rutile VO2 (space group P42/mnm), (100) surface, 4.5 Å film | r2SCAN | magnetic moment per atom: 0.33 Bohr magnetons per atom
MnCo (space group P-6m2), (11-20) surface, 4.9 Å film | PBEsol (remark: doubtful) | magnetic moment per atom: 0.74 Bohr magnetons per atom
Co (space group Fm-3m) | PBEsol | magnetic moment per atom: 1.68 Bohr magnetons per atom; vs measured: saturation moment per atom = 1.7 μB (fcc, approximate value)
Fe3Ge, (111)-oriented slab, thickness ≈ 8 Å, Ni substituted for the outermost Fe | PBE | magnetic moment per atom: 0.91 Bohr magnetons per atom
Fe3MnPtNi (space group P4mm), (110) surface, 5.4 Å film | LDA | magnetic moment per atom: 2.15 Bohr magnetons per atom
nickel (Ni), (11-20)-oriented slab, thickness ≈ 8 Å, Pd substituted for the outermost Ni | LDA | magnetic moment per atom: 0.59 Bohr magnetons per atom
Fe2Co (space group Fmmm) | PBE | magnetic moment per atom: 2.29 Bohr magnetons per atom
NaTiWO4 (space group P3m1), free-standing 2D crystal, 2-layer slab | optB86b-vdW | magnetic moment per atom: 0.09 Bohr magnetons per atom
CoNiO4 (space group P2/m), free-standing 2D crystal, 3-layer slab | PBEsol | magnetic moment per atom: 0.16 Bohr magnetons per atom
MnVO4 (space group Cmmm), (100) slab, thickness t = 12.6 Å | r2SCAN | magnetic moment per atom: 0.67 Bohr magnetons per atom
Cu3Au-type MnNi3, (111) slab, thickness t = 4.0 Å | PBE | magnetic moment per atom: 1.39 Bohr magnetons per atom
ZnNi2O4 (space group Fd-3m) | PBEsol | magnetic moment per atom: 0.28 Bohr magnetons per atom
Ni2Cu3 (space group C2/m), (001) slab, thickness t = 10.6 Å | PW91 | magnetic moment per atom: 0.09 Bohr magnetons per atom
TiV2MoO8 (space group P-1) | HSE06 | magnetic moment per atom: 0.33 Bohr magnetons per atom
NiAs2O6 (space group P-31m) | PBE | magnetic moment per atom: 0.22 Bohr magnetons per atom
L10 CoNi | LDA | magnetic moment per atom: 1.13 Bohr magnetons per atom; vs measured: CoNi (alloy, Fm-3m): saturation moment per atom = 1.235 μB (magnetic induction)